DFT results

Co₄FeGa (P3m1, trigonal) | r²SCAN | volume: 11.4 Å³ per atom
Ag₃AsS₄ (silver thioarsenate) (Pmn2₁, orthorhombic) | r²SCAN | volume: 22.6 Å³ per atom; vs experiment: volume 22.33 Å³/atom (diffraction)
Ba₃P₃Sn (P2₁/c, monoclinic) | r2SCAN+rVV10 | volume: 31.4 Å³ per atom
As₂CaO₆ (P3̄1m, trigonal) | r²SCAN | volume: 11.5 Å³ per atom